{"compound": "Cu2ZnGeSTe3", "space_group": "No. 8", "method": "r2SCAN", "volume per atom [Å³/atom]": 24.8}
{"compound": "Sr3Pb2O7", "space_group": "No. 139", "method": "PBEsol", "ΔE_f [eV/atom]": -1.91}
{"compound": "La2PtAs2", "space_group": "P63/mmc", "method": "PET-OMAD-S (machine-learned potential)", "ΔE_f [eV/atom]": -1.38}
{"compound": "ordered Mg0.5Cd0.5Te", "space_group": "No. 8", "method": "HSE06", "lattice parameter a [angstrom]": 15.05, "unit-cell parameter b [angstrom]": 9.207, "lattice parameter c [angstrom]": 10.96, "density [g cm⁻³]": 4.713, "mean nearest-neighbor separation [angstrom]": 2.808, "β (conventional cell) [°]": 133.3}
{"compound": "Fe6In2N", "space_group": "No. 123", "method": "r2SCAN", "theoretical bandgap energy [eV]": 0.00}
{"compound": "ordered Hf0.5Zr0.5TiVRu", "space_group": "No. 115", "method": "HSE06", "theoretical bandgap energy [eV]": 0.00}
{"compound": "ordered TiSi0.75Ge0.25", "space_group": "No. 10", "system": "+3% uniaxial strain parallel to [100]", "method": "WC", "N(E) within ~0.2 eV of E_F [states/eV per atom]": 0.568, "elastic strain energy [meV/atom]": 4.546, "uniaxial stress (tension positive) [GPa]": 3.085}
{"compound": "Ga2Se3", "space_group": "No. 169", "system": "biaxially strained by +1% in the (10-10) plane, cell otherwise fixed", "method": "PBEsol", "directional harmonic mean hole mass ⟨1/m_h*⟩⁻¹ [m_0]": 0.430, "elastic strain energy [meV/atom]": 1.016, "average in-plane normal stress (+ tensile, − compressive) [GPa]": 0.846}
{"compound": "anatase TiO2", "space_group": "No. 141", "system": "biaxially strained by +2% in the (001) plane, cell otherwise fixed", "method": "PBEsol", "mean nearest-neighbor separation [angstrom]": 1.967, "smallest first-neighbour distance of titanium [angstrom]": 1.967, "distance from Ti to its farthest first-shell neighbor [angstrom]": 1.984}
{"compound": "Ge4RuP4", "space_group": "No. 1", "system": "-2.25% uniaxial strain parallel to [100]", "method": "MACE-MPA-0+D3(BJ) (machine-learned potential)", "volume per atom [Å³/atom]": 17.8}
{"compound": "TlCuTiS3", "space_group": "No. 11", "method": "r2SCAN", "ΔE_f [eV/atom]": -1.01}
{"compound": "Fe2PbSi", "space_group": "No. 123", "method": "PBEsol", "min. optical phonon freq. at Γ (imag. as negative) [cm^-1]": 49.88}
{"compound": "CO2-III", "space_group": "No. 64", "system": "at 6 GPa", "expt.": "CO2 (Pa-3) at ambient pressure: volume 14.82 Å³/atom (150 K, diffraction)", "method": "MACE-MPA-0+D3(BJ) (machine-learned potential)", "volume per atom [Å³/atom]": 11.5}
{"compound": "W2MoSi2", "space_group": "No. 127", "method": "PBEsol", "theoretical bandgap energy [eV]": 0.00}
{"compound": "BeZnSeTe", "space_group": "Pmm2", "system": "-3% biaxial strain in the (010) plane", "method": "evGW@r²SCAN", "theoretical bandgap energy [eV]": 2.43}
{"compound": "VNi2Al", "space_group": "No. 123", "method": "HISS", "volume per atom [Å³/atom]": 11.5}
{"compound": "KBiSTe", "space_group": "No. 8", "method": "HSE06", "relative energy vs. the R3m ordering with 33% heteroatomic pairs [meV/atom]": 74.33}
{"compound": "Zn2CdTe3", "space_group": "No. 36", "method": "r2SCAN", "ΔE_f [eV/atom]": -0.56}
{"compound": "Ti5Sn", "space_group": "Cmmm", "method": "r2SCAN", "ΔE_f [eV/atom]": -0.21}
{"compound": "ordered MgSn0.5Si0.5As2", "space_group": "No. 121", "method": "HSE06", "theoretical bandgap energy [eV]": 0.79}
{"compound": "ordered Cs0.5Rb0.5ZnSb0.5P0.5", "space_group": "No. 164", "method": "PET-OMat-S (machine-learned potential)", "volume per atom [Å³/atom]": 32.4}
{"compound": "Co2C", "space_group": "No. 58", "system": "-0.75% uniaxial strain parallel to [100]", "method": "r2SCAN", "distance from Co to its farthest first-shell neighbor [angstrom]": 1.889, "mean lateral strain ε_lat [%]": 0.263}
{"compound": "ReFeGe", "space_group": "No. 194", "method": "r2SCAN", "volume per atom [Å³/atom]": 13.4}
{"compound": "K2HgSiSe4", "space_group": "No. 121", "system": "cell parameters taken from K2HgGeSe4", "method": "HSE12", "theoretical lowest direct bandgap [eV]": 3.143, "directional harmonic mean hole mass ⟨1/m_h*⟩⁻¹ [m_0]": 1.150}